DFT results

Within WC, LuSc3C2F4 (Cm) (remark: doubtful: it includes the strain energy of another functional's geometry) is found to have an energy of formation of -2.54 eV/atom.
VRuCoSi3 (R3m) (-2% equibiaxial strain in (0001)) was studied in r2SCAN+rVV10, where its density of states within about 0.2 eV of the Fermi level equals 0.508 states/eV per atom, its energy relative to the unstrained cell equals 11.56 meV/atom and its mean in-plane stress, positive in tension equals -6.992 GPa.
Within PBEsol, B6SbP5 (P31m) is found to have a volume of 12.4 Å³/atom.
Within r2SCAN-L, ScCuRhSi2 (I-4m2) is found to have an energy of formation of -0.67 eV/atom.
Zr3Si3N8 (R-3m) was studied in PBE0, where its calculated band gap equals 2.84 eV.
Within MS0, CsRb2GaF6 (P-1) (remark: doubtful: it includes the strain energy of another functional's geometry) is found to have an energy of formation of -2.82 eV/atom.
KBeSb (P-6m2) was studied in PET-OMAD-S (machine-learned potential), where its lowest optical phonon at the zone centre (negative if imaginary) equals 93.94 cm⁻¹.
wurtzite H4NF (at p = 3 GPa) was studied in LDA, where its volume equals 8.8 Å³/atom. Experiment gives H4NF (P63mc) at ambient pressure a volume of 10.17 Å³/atom (diffraction).
Within r²SCAN, Na3VO8 (I-42m) is found to have a density of 2.993 g/cm³, a mean distance to the nearest neighbour of 1.716 Å, a lattice constant a of 6.040 Å, a lattice constant c of 7.541 Å and a mean distance from Na to its 4 nearest neighbours of 2.350 Å.
Within r2SCAN+SOC, Ag2LaAs2 (P-3m1) (constrained to the Mg2LaAs2 lattice) is found to have a density of states within about 0.2 eV of the Fermi level of 0.589 states/eV per atom.
Within HSE06+D3(BJ), InSbS3 (C2/m) is found to have a mean electron mass of 0.42 m_e.
Y6Al2C (Fm-3m) (constrained to the Y6Al2O lattice) was studied in HSE06, where its density of states within about 0.2 eV of the Fermi level equals 0.571 states/eV per atom.
CsCaP (P-62m) was studied in PET-MAD-S 1.6+D3(BJ) (machine-learned potential), where its energy of formation equals -0.32 eV/atom.
SrCa2Zn (P4/mmm) was studied in r²SCAN, where its volume equals 36.1 Å³/atom.
ZrAgSi (P-6m2) was studied in PBEsol, where its energy of formation equals -0.44 eV/atom.
InB2N3 (P3m1) was studied in SevenNet-l3i5 (machine-learned potential), where its lowest optical phonon at the zone centre (negative if imaginary) equals 48.56 cm⁻¹.
Within PBEsol, CaZn2SO6 (R-3) (remark: doubtful) is found to have a hole mass (harmonic mean over directions) of 3.183 m_e.
TaCu5Al4 (P4/mmm) was studied in MS0, where its density of states within about 0.2 eV of the Fermi level equals 0.263 states/eV per atom.
CaZr2Pd2 (I4/mmm) was studied in HSE06, where its calculated band gap equals 0.00 eV.
Within TM, Mg2NiAu4 (I4/mmm) is found to have an energy of formation of -0.23 eV/atom.
W2Re2S7Se (P3m1) was studied in HSE06+D3(BJ), where its calculated band gap equals 0.00 eV.
Within LDA, Tl2MgF4 (I4/mmm) is found to have a hole mass (harmonic mean over directions) of 0.839 m_e.
Within GAM, Pt5Cd (Cmmm) is found to have a density of states within about 0.2 eV of the Fermi level of 1.109 states/eV per atom.
ZnBi2F8 (C2/m) was studied in HSE06, where its lowest optical phonon at the zone centre (negative if imaginary) equals 83.46 cm⁻¹.
In2GaSbAs2 (Imm2) was studied in PBEsol (remark: without LO-TO splitting), where its top optical phonon equals 244 cm-1.
Within r²SCAN, MoFe3Si2 (P4/mmm) (+1.6% uniaxial strain along [001]) is found to have a mean transverse strain of -0.459 %.
Au2NiGa (P4/mmm) (constrained to the Ir2NiGa lattice) was studied in PBEsol (remark: without LO-TO splitting), where its top optical phonon equals 266 cm-1.
Within r2SCAN+D3(BJ)-ATM, RbGeSbBr6 (P312) (remark: doubtful: it includes the strain energy of another functional's geometry) is found to have an energy of formation of -1.10 eV/atom.
Within r²SCAN, Al3GaS2Se4 (Cm) is found to have an energy of formation of -0.97 eV/atom.
Zn3SSe2 (P31m) was studied in PBEsol, where its energy of formation equals -0.71 eV/atom.
zinc blende Si0.5Ge0.5 (F-43m) (under +3.6% shear between [001] and [110]) was studied in HSE06, where its calculated band gap equals 0.95 eV. In the lab, Si0.5Ge0.5 (alloy, amorphous) shows an optical gap of 1.43 eV (film, hydrogenated a-Si,Ge:H, about 50 at.% Ge, magnetron sputtered, Tauc plot).
Within PBEsol, Ni3Au3Ag2 (Fmm2) is found to have an energy of formation of 0.17 eV/atom.